- TiWO₄ (I-4m2): MS2 enthalpy of formation -2.47 eV per atom
- InNaO (P4/mmm), (110) in-plane biaxial strain of +2.25%, no out-of-plane cell relaxation: PBE density of states N(E) averaged over approximately EF ± 0.2 eV 0.223 states/eV per atom, strain-induced change in total energy 7.851 meV atom⁻¹, mean in-plane stress σ∥ (positive = tensile) 3.084 GPa
- GeSi2O6 (C2), +1.5% uniaxial strain along [001]: PBEsol effective mass of electrons 0.54 m₀
- SrCaW₂O₈ (I-4), at 15 GPa: r2SCAN average volume per atom 12.0 Å^3/atom
- In₇GaP₆As₂ (Pm): MACE-MPA-0+D3(BJ) (machine-learned potential) lowest optical phonon frequency at Γ (imaginary shown as negative) 40.49 cm-1
- KAgBrI (R3m), at 1.5 GPa: PET-OMAD-S (machine-learned potential) average volume per atom 29.3 Å^3/atom
- Na₄AuCuP₂ (C2/m), biaxial ε∥ = +3%, (100) plane: PBE maximum first-shell P–neighbour separation r_max 2.409 angstrom, strain perpendicular to the (100) plane -1.913 %
- NbW₂CN₂ (P-6m2): PBEsol enthalpy of formation -0.71 eV per atom
- NbTiCN (P3m1): PBEsol enthalpy of formation -0.92 eV per atom
- diamond (carbon): rev-vdW-DF2 Hill shear modulus 518.7 GPa, aggregate Young's modulus Y (VRH) 1109 GPa, elastic stiffness c11 1048 GPa, elastic stiffness c12 120.3 GPa, elastic stiffness c44 559.0 GPa [observed: shear modulus = 535 GPa (diamond, isotropic average), Young's modulus = 1000 GPa (diamond, type IIa), C11 = 1080 GPa (diamond), C12 = 125 GPa (diamond, 300 K), C44 = 577.4 GPa (diamond, single crystal, Brillouin scattering)]
- spinel zinc aluminum sulfide, +1.6% [110] uniaxial strain, lateral dimensions fixed: PBE+rVV10L calculated Eg 2.26 eV [observed: unstrained ZnAl2S4 (Fd-3m): band gap = 3.5 eV (single crystal, 300 K, optical absorption edge)]
- MgCdSSe (Pmm2), biaxial ε∥ = -1%, (001) plane: GW (G0W0@PBE) calculated Eg 2.78 eV
- Ba₂LaNbO₆ (C2/m): PET-OMAD-S+D3(BJ) (machine-learned potential) average volume per atom 15.7 Å^3/atom [observed: volume = 16.10 Å³/atom (diffraction)]
- ZrSi₄C₃Ge₂ (R3m), at 6 GPa: LDA (remark: doubtful: the cells may differ in a second way, such as a distortion that only some of them made, so their differences needn't come from the stated change) density of states N(E) averaged over approximately EF ± 0.2 eV 0.344 states/eV per atom
- TaAs (I41md): PBE enthalpy of formation -0.54 eV per atom
- W₂Se₃Te (P-6m2), P3m1 ordered phase, 15% dissimilar pairs: PET-MAD-S 1.6+D3(BJ) (machine-learned potential) Hill shear modulus 28.53 GPa, aggregate Young's modulus Y (VRH) 70.54 GPa, Γ-point frequency of the computational cell's topmost phonon branch 308.4 cm-1, energy difference ΔE with respect to the P3m1 arrangement having 6% dissimilar-atom pairs -0.162 meV atom⁻¹, Voigt-Reuss-Hill Poisson ratio ν_VRH 0.236
- AgAuSn₈ (C222): r2SCAN (remark: doubtful: it includes the strain energy of another functional's geometry) enthalpy of formation 0.08 eV per atom
- Ba₃Nb₂SnO₉ (P4/mmm), at 4 GPa: PBE calculated Eg 0.00 eV
- SiGe₇ (P-43m), biaxial ε∥ = +0.8%, (111) plane: GFN1-xTB (tight binding) strain-induced change in total energy 1.309 meV atom⁻¹, mean in-plane stress σ∥ (positive = tensile) 1.080 GPa
- HfZr₅N₆ (C2/m): PBE enthalpy of formation -1.76 eV per atom
- wurtzite SiGe: PBEsol (remark: doubtful: it includes the strain energy of another functional's geometry) structural energy difference relative to the R3m form 11.45 meV atom⁻¹
- Co₃NiSi₈ (Cmmm), uniaxial strain ∥ [010]: -1%: GFN1-xTB (tight binding) average volume per atom 13.9 Å^3/atom
- GeSi3C3Sn (R3m), +1% uniaxial strain along [1-100]: PBEsol average volume per atom 13.9 Å^3/atom
- HfTi₃AlN₃ (P-3m1), uniaxial strain ∥ [0001]: -0.5%: LDA strain-induced change in total energy 0.378 meV atom⁻¹, σ_uniaxial (tensile > 0) -1.697 GPa
- Cu₂TeBr₂ (Pmmm): rev-vdW-DF2 enthalpy of formation -0.24 eV per atom
- NaO (disodium peroxide) (P-62m), biaxial ε∥ = -2.4%, (11-20) plane: PBE0@PBE calculated Eg 4.69 eV
- rutile vanadium(IV) oxide (P4₂/mnm), biaxial ε∥ = +1.6%, (100) plane: PBEsol net magnetization 0.33 μB per atom
- CoNi2Ru (P3m1): MACE-MPA-0 (machine-learned potential) elastic stiffness c44 86.78 GPa, Voigt-Reuss-Hill Poisson ratio ν_VRH 0.288, longitudinal wave speed cL in a polycrystal 5.939 km s⁻¹, isotropic aggregate VS 3.238 km s⁻¹, Debye temperature from elastic constants 472.7 K
- BaCaNb₂O₆ (P4/mmm), at 10 GPa: SevenNet-l3i5 (machine-learned potential) average volume per atom 13.1 Å^3/atom
- YSc₃InN₅ (R3m): PBEsol average volume per atom 12.0 Å^3/atom
- MgTe₃ (P-42₁m): PET-OMat-S (machine-learned potential) lowest optical phonon frequency at Γ (imaginary shown as negative) 31.51 cm-1
- Al₂AsSb (Pmn2₁): PBE0 calculated minimum direct band gap 2.291 eV